Calculated properties

As measured, CaTe (NaCl type, Fm-3m) has a formation enthalpy of -65 kcal/mol (298 K). CaTe (calcium telluride) [F-43m] was studied in r²SCAN+rVV10, where its formation energy per atom equals -1.6 eV per atom.

Within r²SCAN+rVV10, K4BaI6 [Cmcm] is found to have a modulus of rigidity (G) of 6 GPa and a Young's modulus of elasticity of 17 GPa.

Within r²SCAN, the (021) surface of Os2Ir [Cmcm] is found to have a work function of 5.0 eV.

Within r²SCAN, AgGePS [Pca2_1] is found to have a formation energy per atom of -0.2 eV per atom.

The (101) face of NbAu [P4/nmm] was studied in r²SCAN, where its work function equals 4.2 eV.

Within r²SCAN+rVV10, MgHfBr6 [P-31c] is found to have a mean atomic volume of 30 Å3/atom.

Ce2Ru3Ir3B4 [P2/m] was studied in r²SCAN, where its formation energy per atom equals -0.7 eV per atom.

Within r²SCAN+rVV10, GeAsSe [P222_1] is found to have a magnetization M of 0.0 μ_B/atom.

Ti32C16N16S [Cm] (no spin) was studied in r²SCAN, where its mean atomic volume equals 10 Å3/atom.

The (110) face of BeCdSi2As4 [I-4] was studied in r²SCAN, where its surface energy equals 0.8 J m-2.

Within r²SCAN+rVV10, CdAlSbSe [Pca2_1] is found to have a theoretical density of 4.96 g/cm^3, an E_hull (compound itself excluded from the hull) of 12 meV per atom and a cohesive energy (E_coh) of 3.13 eV per atom.

When Mn3Sn (P63/mmc) is measured, the volume is 15.77 Å³/atom (diffraction). Within r²SCAN, Mn3Sn [Pm-3m] is found to have a mean atomic volume of 17 Å3/atom.

Ag2InGaSe4 [I-4] was studied in r²SCAN, where its theoretical density equals 5.62 g/cm^3, its E_hull (compound itself excluded from the hull) equals 1 meV per atom and its cohesive energy (E_coh) equals 3.17 eV per atom.

K2Zn5As4 [Cmcm] was studied in r²SCAN, where its bulk modulus equals 51 GPa.

Within r²SCAN+rVV10, Ba2CdAs2 [Cmc21] is found to have a formation energy per atom of -1.2 eV per atom.

Within r²SCAN, the (110) surface of Sc2TiO5 [Cmc21] is found to have a surface energy of 0.9 J m-2.

Hf2TaMn3 [P6_3/mmc] was studied in r²SCAN, where its modulus of rigidity (G) equals 72 GPa and its Young's modulus of elasticity equals 177 GPa.

Within r²SCAN, Sc6GeS3 [P2_1/m] is found to have a formation energy per atom of -1.5 eV per atom.

Within HSE, chalcopyrite BeGeAs2 is found to have a computed VBM–CBM gap of 1.3 eV.

The (10-12) face of YHf2N3 [P-3m1] was studied in r²SCAN, where its H adsorption energy (r2SCAN) equals -0.66 eV.

The (001) surface of BaSn2S5 [Pccn] was studied in r²SCAN, where its surface energy equals 0.3 J m-2.

N_S in CaZnOS (calcium zinc oxysulfide) [P6_3mc] was studied in the study of a defect (r²SCAN, along one configuration coordinate), where its full width at half-maximum (FWHM) of the defect-related PL band at 300 K equals 0.61 eV and its defect Huang-Rhys factor S equals 32.2.

AgCuF3 [P21/c] was studied in r²SCAN+U+rVV10, where its magnetization M equals 0.0 μ_B/atom.

Within HSE, BaAl2Te4 [P4/nbm] is found to have a computed VBM–CBM gap of 2.3 eV.